Q: What does GFN1-xTB (tight binding) give for Mo3TiSe8 in Pmm2 (remark: without LO-TO splitting)?
A: The highest Γ-point phonon frequency is 285 cm^-1.

Q: What does DFT (PBE) give for ordered Mg0.5Cd0.5Se in R3m, no. 160 (cell parameters taken from MgZnSe2) (remark: without LO-TO splitting)?
A: The highest Γ-point phonon frequency is 316 cm^-1.

Q: What does DFT (PBE) give for HgTe in P3221 (remark: without LO-TO splitting)?
A: The highest Γ-point phonon frequency is 169 cm^-1.
In experiments on HgTe (zinc blende, F-43m), the highest zone-centre phonon is 116 cm⁻¹ (film, 1.5 K, resonant Raman scattering).

Q: What does DFT-LDA give for ordered Cd0.5Zn0.5S0.5Se0.5 in P3m1, no. 156 (-0.75% (0001) biaxial strain) (remark: without LO-TO splitting)?
A: The highest Γ-point phonon frequency is 292 cm^-1.

Q: What does PET-MAD-S 1.6 (machine-learned potential) give for a freestanding sheet of BN (uniaxial strain of +2.4% parallel to the shortest primitive vector, no Poisson relaxation) (remark: without LO-TO splitting)?
A: The highest Γ-point phonon frequency is 1193 cm^-1.

Task: estimate the optB88-vdW result for rock-salt NbC in Fm-3m (remark: without LO-TO splitting).
Answer: highest Γ-point phonon frequency 503 cm^-1
When it is measured, the zone-centre TO phonon is 17 THz (zone-centre optical mode, TO and LO not distinguished).

Task: estimate the PBE+D3(BJ) result for ordered InSe0.5S0.5 in P3m1, no. 156 (at 4.5 gigapascals) (remark: without LO-TO splitting).
Answer: highest Γ-point phonon frequency 300 cm^-1

Task: estimate the SevenNet-l3i5 (machine-learned potential) result for NaY2FeO6 in R-3 (remark: without LO-TO splitting).
Answer: highest Γ-point phonon frequency 598 cm^-1

Q: What does MACE-MPA-0 (machine-learned potential) give for La4Zr3O12 in R-3, no. 148 (remark: without LO-TO splitting)?
A: The highest Γ-point phonon frequency is 696 cm^-1.

Q: What does DFT (PBEsol) give for NaSr2AsCl2 in P-6m2, no. 187 (remark: without LO-TO splitting)?
A: The highest Γ-point phonon frequency is 208 cm^-1.

Task: estimate the r2SCAN meta-GGA result for a freestanding sheet of TaSe2 (remark: without LO-TO splitting).
Answer: highest Γ-point phonon frequency 265 cm^-1

Task: estimate the DFT (PBEsol) result for zincblende AlP (-1% (001) biaxial strain) (remark: without LO-TO splitting).
Answer: highest Γ-point phonon frequency 444 cm^-1
In the lab, unstrained AlP (zincblende, F-43m) shows a zone-centre TO phonon of 54.5 meV.

Task: estimate the PET-MAD-S 1.6 (machine-learned potential) result for Ga2NP in P3m1, no. 156 (under uniaxial strain of +2.4% in the [0001] direction, other dimensions fixed) (remark: without LO-TO splitting).
Answer: highest Γ-point phonon frequency 550 cm^-1

Task: estimate the SevenNet-l3i5 (machine-learned potential) result for ordered Ca0.5Ba0.5ZrO3 in Amm2, no. 38 (remark: without LO-TO splitting).
Answer: highest Γ-point phonon frequency 742 cm^-1

Q: What does PET-OMat-S+D3(BJ) (machine-learned potential) give for ordered MgCl1.5Br0.5 in P3m1, no. 156 (remark: without LO-TO splitting)?
A: The highest Γ-point phonon frequency is 380 cm^-1.

Task: estimate the MACE-MPA-0 (machine-learned potential) result for Al2CoCu in P4/mmm, no. 123 (uniaxial strain ∥ [110]: +0.8%) (remark: without LO-TO splitting).
Answer: highest Γ-point phonon frequency 347 cm^-1

Task: estimate the DFT-LDA result for Al5InSb6 in P31m, no. 157 (-1% (0001) biaxial strain) (remark: without LO-TO splitting).
Answer: highest Γ-point phonon frequency 324 cm^-1

Q: What does PET-OMAD-S (machine-learned potential) give for GaY2N3 in P3m1, no. 156 (remark: without LO-TO splitting)?
A: The highest Γ-point phonon frequency is 652 cm^-1.

Task: estimate the rVV10 result for PaOBr3 in C2/m, no. 12 ([100], [010] shear strain component = +3.6%) (remark: without LO-TO splitting).
Answer: highest Γ-point phonon frequency 554 cm^-1

Q: What does optB88-vdW give for ordered In0.5Ga0.5P0.5As0.5 in P3m1, no. 156 (remark: without LO-TO splitting)?
A: The highest Γ-point phonon frequency is 309 cm^-1.

Q: What does PET-OMat-S (machine-learned potential) give for open-framework Si (Si24) in Cmcm, no. 63 (-0.75% (001) biaxial strain) (remark: without LO-TO splitting)?
A: The highest Γ-point phonon frequency is 520 cm^-1.
Measurements on unstrained Si (diamond, Fd-3m) find a highest zone-centre phonon of 520.2 cm⁻¹ (single crystal, 298 K, Raman scattering).

Task: estimate the r2SCAN meta-GGA result for NbTaN2 in P-3m1 (remark: without LO-TO splitting).
Answer: highest Γ-point phonon frequency 518 cm^-1

Task: estimate the PET-OMAD-S+D3(BJ) (machine-learned potential) result for ordered In0.5Ga0.5Se0.25Te0.75 in Fmm2, no. 42 (remark: without LO-TO splitting).
Answer: highest Γ-point phonon frequency 239 cm^-1

Task: estimate the DFT (PBEsol) result for matlockite-type SrFCl (uniaxial strain ∥ [100]: +3%) (remark: without LO-TO splitting).
Answer: highest Γ-point phonon frequency 305 cm^-1